Computed values

We ran N12 on low-temperature orthorhombic La₂NiO₄ (at a pressure of 10 GPa) and found that its net magnetic moment is 0.07 μB/atom.
We ran PBEsol+SOC on Mn2Fe5Pt3 [P2/m] (on the lattice of Mn2Fe5Ni3) (remark: doubtful) and found that its net magnetic moment is 0.45 μB/atom.
When NbTa3Co7Cu [P3m1] is calculated with r2SCAN, the net magnetic moment is 0.83 μB/atom.
When Fe6PtPdNi2 [P4mm] is calculated with PBEsol, the net magnetic moment is 1.82 μB/atom.
When Fe₂NpSi₂ [#139] (+1.5% equibiaxial strain in (001)) is calculated with LDA (VWN), the net magnetic moment is 0.55 μB/atom.
When CuS2C2O6H6 [P-1] is calculated with rev-vdW-DF2, the net magnetic moment is 0.06 μB/atom.
We ran rev-vdW-DF2 on TiMn2Se6 [P-3m1] and found that its net magnetic moment is 0.61 μB/atom.
When L12 Fe₃Ga (-0.75% strain applied along the [111] axis) is calculated with HSE06, the net magnetic moment is 1.96 μB/atom.
When D019 Co₃Mo is calculated with r2SCAN, the net magnetic moment is 0.48 μB/atom.
We ran rVV10 on V2Sn3Se10 [C2/m] and found that its net magnetic moment is 0.11 μB/atom.
We ran WC on CuCr5Se8 [F-43m] (-2.4% biaxial strain in the (001) plane) and found that its net magnetic moment is 1.07 μB/atom.
When D019 Co₃W [#194] ((0001)-layered antiferromagnetic order) is calculated with PBEsol, the net magnetic moment is 0.00 μB/atom.
When Co₄In₂NiRu [#166] is calculated with PBEsol, the net magnetic moment is 0.89 μB/atom.
When Co₂Ni₅Pt₄ [#8] (using the Ni₅Co₂Cu₄ cell parameters) is calculated with HSE06, the net magnetic moment is 0.86 μB/atom.
We ran r2SCAN on LiMgPdSn-type CoFeGaMn (+0.75% equibiaxial strain in (001)) and found that its net magnetic moment is 1.72 μB/atom. When unstrained CoFeGaMn (F-43m) is measured, the saturation moment per atom is 0.8025 μB (5 K, SQUID magnetometry).
We ran GAM on Cr₅Ir [#123] (-2% equibiaxial strain in (100)) (remark: doubtful) and found that its net magnetic moment is 0.48 μB/atom.